Simulation summary

Compound, Space group, System, Theory, Static dielectric constant κ, measured
monoclinic Mg2CdZnO4, "Cm, #8", +1% equibiaxial strain in (001), DFT (r2SCAN), 7.7, -
monoclinic Na3InP2O8, "C2/m, #12", -, DFT (PBEsol), 12.7, -
monoclinic Zn3SSeTe, "Cm, #8", -, DFT (r2SCAN), 9.8, -
PbHfO3, R3c, -, DFT (r2SCAN), 64.6, "PbHfO3 (Pbam): static permittivity 390 (300 K, at 100 kHz)"
Al2Se5, I4/m, "+1% biaxial strain in the (001) plane, other dimensions held", r2SCAN+D3(BJ)-ATM, 22.3, -
rhombohedral ScInN2, "R3m, #160", -, DFT (PBEsol), 12.6, -
rhombohedral RbMgAs3O6, "R3, #146", -, DFT (PBEsol), 7.1, -
trigonal NaLiTiF6, "P312, #149", -, DFT (r2SCAN), 10.0, -
CaNb2O6, C2/m, -0.5% biaxial strain in the (001) plane, DFT (r2SCAN), 14.6, "unstrained CaNb2O6 (Pbcn): static permittivity 18.1 (powder, microwave dielectric measurement)"
YAlN2, P3m1, -, DFT (PBEsol), 12.2, -
tetragonal Rb2CdGeSe4, "I-42m, #121", keeping the K2CdGeSe4 lattice, DFT (PBEsol), 8.8, -
KCaI2Br, P1, +3% biaxial strain in the (001) plane, DFT (PBEsol), 6.5, -